TlI-type SnS
functional: vdW-DF-C09
average volume per atom: 24 Å³ per atom
measured: SnS (Pnma): volume 24.54 Å³/atom (diffraction)

PbSnTe2 (space group Pmm2)
functional: r²SCAN
average volume per atom: 34 Å³ per atom

Cs2SeS2 (space group Cmc2_1), -3% uniaxial strain along [001]
functional: DFT-LDA
theoretical energy band gap: 1.0 eV

HfO2 (space group Pmn2_1), +2.25% shear strain between [100] and [010]
functional: GGA-PBEsol
CBM effective mass: 1.08 m₀

VCr5Sn2 (space group P-4m2)
functional: MACE-MPA-0 (machine-learned potential)
B0: 147 GPa

orthorhombic Bi2Se3 (space group Pnma), -1.5% uniaxial strain along [010]
functional: HSE
theoretical energy band gap: 1.5 eV
measured: unstrained Bi2Se3 (phase not stated): band gap 0.3 eV (approximate value)

L12 UTl3
functional: r²SCAN+SOC
magnetic moment per atom: 0.0 μ_B/atom

YbNi2As2 (space group I4/mmm), +2% biaxial strain in the (100) plane, other dimensions held
functional: r²SCAN
strain-induced change in total energy: 9.630 meV atom⁻¹
average in-plane stress (tensile positive): 4.575 GPa

CsCu2P (space group I41/amd), at 0.5 GPa
functional: AK13
CBM effective mass: 0.53 m₀

C9H11ClN2O (space group P-1), at 1 GPa
functional: r²SCAN+D4
theoretical lowest direct band-gap energy E_dir: 2.995 eV

V3MoC4 (space group P4/mmm)
functional: GGA-PBEsol
remark: doubtful
elastic tensor component C33: 721.7 GPa

TeSeO4 (space group P-1)
functional: r²SCAN+D3(BJ)
remark: doubtful: it includes the strain energy of another functional's geometry
formation energy per atom: -0.9 eV atom⁻¹